Simulation summary

* MnFe7 (space group Cmmm), (100) surface, 5.6 Å film: PBEsol workfunction 4.03 eV
* NbPd8 (space group I4/mmm), (100) surface, 8.2 Å film: r²SCAN average nearest-neighbor distance ⟨dNN⟩ 2.690 angstrom, height difference between the highest and lowest nuclei in the film 6.835 angstrom, minimum interatomic distance 2.671 angstrom
* sulfur(VI) oxide (SO3) (space group P2_1/c), phosphorus dopant on an oxygen site (PO) (site 2 of 3), 1 in 24: PBEsol+SOC M_tot per cell 1.001 Bohr magnetons, maximum site-projected spin moment 0.390 Bohr magnetons, maximum magnitude of the site-projected orbital moment 0.002 Bohr magnetons
* (101) Pd2NbZr3 surface (space group P4/mmm), 12.7 Å film: r2SCAN+D3(BJ) DOS within ~0.2 eV of EF 1.057 states/eV per atom
* Nb4AlC3 (space group P63/mmc), Li substituting for Al, 25% Li: PBEsol DOS within ~0.4 eV of EF 0.323 states/eV per atom
* ZnCd4O5 (space group R3m), copper dopant on a zinc site (CuZn), 1 in 4: r2SCAN+rVV10 substitution energy E_sub 2.41 eV
* Nb2IrS6 (space group C2/m): rMS-RPBEl DOS within ~0.2 eV of EF 0.155 states/eV per atom
* SiGe5O12 (space group Cm): MACE-MPA-0 (machine-learned potential) highest phonon frequency at q = 0 for the cell used in the calculation 1028 cm-1
* (11-20) Ag3Co4Ir surface (space group P3m1), 6.7 Å film: PBEsol workfunction 4.48 eV
* orthorhombic strontium zirconium trioxide (space group Pnma), phosphorus dopant on an oxygen site (PO) (site 2 of 2), 4.17% P: HSE06 calculated largest gap near EF 1.665 eV, calculated E_gap (HOMO-LUMO) 1.626 eV, M_tot per cell 1 Bohr magnetons, maximum site-projected spin moment 0.489 Bohr magnetons
* ZrHf2N2 (space group R3m): r2SCAN+D3(BJ)-ATM DOS within ~0.4 eV of EF 0.569 states/eV per atom
* AgP2BiSe6 (space group R-3), 2D slab, 1 layer: r2SCAN+rVV10 calculated Eg (direct) 1.856 eV; vs measured: bulk AgP2BiSe6 (R-3): smallest direct gap 1.67 eV (20 K, micro-thermoreflectance)